Simulation summary

Formula; Space group; Case; measured; Theory; Remark; Atomic volume [Å³ per atom]
Ca2 O6 Si1 Ti1; #123; ordered, space group P4/mmm, 67% unlike pairs; Ca2 O6 Si1 Ti1 (Fm-3m): volume = 10.17 Å³/atom (diffraction); DFT (PBEsol); -; 10.2
Al2 As1 Ga1 Sb2; #156; (101̄0)-plane biaxial strain: +1%; -; DFT (PBE); -; 28.2
Au3 Sn1; #139; -; -; DFT (r2SCAN); -; 19.1
ordered GaAs₀.₇₅Sb₀.₂₅; #8; -; -; GFN1-xTB (tight binding); -; 25.3
Cr1 Ta2 Ti1 W2; #12; -; -; DFT (PBEsol); -; 15.9
Ge4Si; C2/m; -1.6% biaxial strain in the (100) plane; -; DFT (PBE); -; 22.6
Ge2 Nb1 O8 Zr1; #115; pressure: 3 GPa; -; SevenNet-l3i5 (machine-learned potential); -; 10.9
K1 O6 Sc1 Ti2; #38; -; -; DFT (r2SCAN); -; 11.8
Al1 In1 N6 Y4; #156; -; -; PET-OMat-S (machine-learned potential); -; 16.7
La3In4Cl; I4/mcm; -3% biaxial strain in the (100) plane; -; DFT (PBEsol); -; 25.9
Co2 Cu1; #139; -; -; EAM (force field); -; 13.7
Hf1 N2 W1; #174; -; -; DFT (r2SCAN); -; 11.5
Co1 Ni1 Ru1 Si6; #44; pressure: 16 GPa; -; PET-OMat-S (machine-learned potential); -; 12.7
Fe1 Mn3 O8 Sn2; #12; -; -; PBE+U; -; 12.8
tetragonal BaTiO3; P4mm; -; volume = 12.85 Å³/atom (diffraction); SevenNet-l3i5 (machine-learned potential); -; 13.5
Al4SbAs3; P-43m; +1.5% uniaxial strain along [001]; -; GFN1-xTB (tight binding); -; 22.7
C3 Ge1 Nb3 Sn1; #156; -; -; rVV10; -; 17.8
Ba1 O3 Ta1; #221; -; -; DFT-LDA; -; 13.3
rutile TaO2; P42/mnm; -; TaO2 (I41/a): volume = 11.31 Å³/atom (diffraction); DFT (PBE); -; 11.9
W2TiMoSe8; Pmm2; at 1 GPa; -; PBE+D3(BJ); -; 19.7
Au1 In1 Si1; #107; -; -; PET-OMat-S (machine-learned potential); -; 20.4
Al4 Ni3 Pt1; #146; -1% uniaxial strain parallel to [0001]; -; PET-OMAD-S (machine-learned potential); -; 12.6
Ca1 Ge4 Ni4 Zr1; #12; (100)-plane biaxial strain: +0.5%; -; DFT (PBEsol); -; 15.3
Cu2GaAlO4; P2/m; at 2.5 GPa; -; MACE-MPA-0+D3(BJ) (machine-learned potential); -; 10.4
WTeMoO9; P3m1; -; -; DFT (PBEsol); -; 13.6
Bi2 Na3; #15; -1.2% uniaxial strain parallel to [100]; -; SevenNet-l3i5 (machine-learned potential); -; 31.6
Ba1 O6 Pb1 Ti2; #25; (100)-plane biaxial strain: -1.5%; -; AM05; doubtful: it relaxed to a cell whose proportions differ from the given one's by over 8%; 12.6
MnP-type NiSi; -; -; volume = 12.10 Å³/atom (diffraction); DFT (PBEsol); -; 11.8
Cu; -; -; volume = 11.58 Å³/atom (diffraction); DFT (PBE); -; 12.0
Ti2AgAl5; P2; -; -; DFT (PBEsol); -; 16.1
Fe1 Ni1; #166; -1% uniaxial strain parallel to [0001]; unstrained Fe1 Ni1 (P4/mmm): volume = 11.49 Å³/atom (diffraction); MACE-MPA-0 (machine-learned potential); -; 11.4
Bi1 Sb1 Te3; #166; ordered, space group R3̄m, 33% unlike pairs; -; revPBE+D3(BJ); -; 31.9